Simulation summary

N2PtRe in #187; DFT-r2SCAN; modulus of rigidity (G) 171 GPa; Young's modulus 437 GPa
Ga2LiMg3Pt2 in #156; DFT-r2SCAN; net magnetic moment μ 0.00 μ_B/atom
high-temperature clinoenstatite (magnesium metasilicate) in #15; DFT-r2SCAN; modulus of rigidity (G) 68 GPa; Young's modulus 172 GPa; vs experiment: MgSiO3 (perovskite, Pnma): shear modulus = 177 GPa (298 K, Brillouin scattering); MgSiO3 (phase not stated): Young's modulus = 90 GPa (ceramic)
lithium gallium oxide in #141; DFT-r2SCAN; atomic volume 8.7 A^3/atom; vs experiment: LiGaO2 (Pna21): volume = 10.75 Å³/atom (diffraction)
AuBMn in #63; DFT-r2SCAN; site magnetic moment (max.) 3.24 Bohr magnetons; net magnetization 0.00 T; absolute value of the spin polarization at EF 0.00 %; energy of the lowest non-ferromagnetic order relative to the ferromagnetic state -15 meV per magnetic atom
Ti25N26 in R-3m, (0001) surface; DFT-r2SCAN; r²SCAN adsorption energy E_ads of molecularly adsorbed H2O -0.13 eV
GeNi2Pt2Zn3(103) surface in #123, spin-paired calculation; DFT-r2SCAN; work function φ 4.84 eV
Ga3Mo6N4 in P-6m2; DFT-r2SCAN; E_f -0.34 eV/atom
alpha-silver(II) sulfate in #15; r2SCAN+rVV10; net magnetic moment μ 0.00 μ_B/atom
Cu2In2LiNa2S10Tl3 in #5; DFT-HSE06; calculated bandgap energy 1.09 eV
Mn3NaO12Ta2Ti2 in #2; DFT-r2SCAN; crystal density 6.33 g/cm³; energy above the convex hull of competing phases 51 meV per atom; E_coh 6.25 eV/atom; electronic density of states at the Fermi level N(EF) 0.15 per eV per atom
Li6O48Sb17Ta(01-1) surface in #1; DFT-r2SCAN (remark: may be polar); surface energy σ 1.69 J m-2
Tl4Al2SiTe2S5 in P-1; r2SCAN+rVV10; modulus of rigidity (G) 6 GPa; Young's modulus 16 GPa
IrOsP7Si in #4; DD-r2SCANH with spin-orbit coupling; calculated bandgap energy 1.85 eV
Tl2GeO3 in R-3m, no spin; DFT-HSE06; E_f -1.19 eV/atom
BiNaO5Si in #2; DFT-r2SCAN; net magnetic moment μ 0.00 μ_B/atom
GeTeTh in #44; DFT-r2SCAN; net magnetic moment μ 0.00 μ_B/atom
CsN4O2Pa3(0001) surface in #164; r2SCAN+rVV10; ionization energy 1.39 eV
AsMn8O33Sb15 in #6, V_O^{0}, under oxygen-rich conditions; r2SCAN+U; energy of formation 0.45 eV
GeAs2O7 in P21/c; G0W0@r2SCAN; one-shot GW band gap 5.99 eV
MoO7Po2 in #14; DFT-r2SCAN; modulus of rigidity (G) 32 GPa; Young's modulus 75 GPa
Ir2RuSn7 in #139; DFT-r2SCAN; modulus of rigidity (G) 67 GPa; Young's modulus 171 GPa
pyrite-type CdSe2; G0W0@r2SCAN (with r2SCAN's spin-orbit coupling added); calculated direct bandgap Eg,dir (G0W0 with SOC) 1.85 eV; calculated minimum direct gap minus fundamental gap from G0W0 with spin-orbit coupling 0.24 eV
Ca2O7SrTi2 in #36; DFT-r2SCAN; crystal density 4.26 g/cm³; energy above the convex hull of competing phases 13 meV per atom; E_coh 6.33 eV/atom